formula; symmetry; functional; result; experiment
CaCuGe; P63/mmc; DFT (r2SCAN); volume 20.6 Å³ per atom; CaCuGe (Pna21): volume = 19.46 Å³/atom (diffraction)
SrCuAg; P-6m2; DFT (r2SCAN); volume 24.4 Å³ per atom; -
Th2TaVN6; P21/c; DFT (r2SCAN); "mean Bader charge (Th) 2.51 e; mean Bader charge (Ta) 2.58 e; mean Bader charge (V) 2.08 e; mean Bader charge (N) -1.61 e"; -
PaGeO4F; C2/m; DFT (r2SCAN); volume 15.1 Å³ per atom; -
Cr4MnAl; P4/mmm; DFT (r2SCAN); formation energy -0.04 eV per atom; -
Fr2NaCmF6; Fm-3m; DFT (r2SCAN); "distance to the next valence band of its spin 0.00 eV; distance to the valence top of the other spin 2.47 eV"; -
Na2Ca3US6; C2/m; DFT (r2SCAN); "electrons per atom (filled shells, U 6d) 2.4; electrons per atom (filled shells, U 5f) 2.9; band centre from the valence band top (filled shells, U 5f) -0.78 eV; electrons per atom (filled shells, S 3p) 5.1; band centre from the valence band top (filled shells, S 3p) -2.54 eV"; -
NaNpOsO6; P-31c; DFT (r2SCAN); volume 13.8 Å³ per atom; -
Rb3AsCl7; P4/mbm; r2SCAN+rVV10; net magnetic moment 0.00 μB per atom; -
BaV(SO4)2; R-3; r2SCAN+U; "electrons per atom (filled shells, O 2p) 4.9; band centre from the valence band top (filled shells, O 2p) -5.74 eV"; -
Y4SbTe7; P-4m2; r2SCAN+rVV10; "interband ε2 (0.5 eV) 7.3; interband ε2 (0.75 eV) 8.5; interband ε2 (1 eV) 4.5; interband ε2 (1.25 eV) 3.1; interband ε2 (1.5 eV) 3.3; interband ε2 (2 eV) 4.2"; -
Ca3Ag9Al2; Immm; DFT (r2SCAN); "field gradient Vzz (Al) 1.68 ×10²¹ V/m²; field gradient's asymmetry (Al) 0.95; quadrupole coupling size (Al) 5.96 MHz; highest NQR line (Al) 1.59 MHz"; -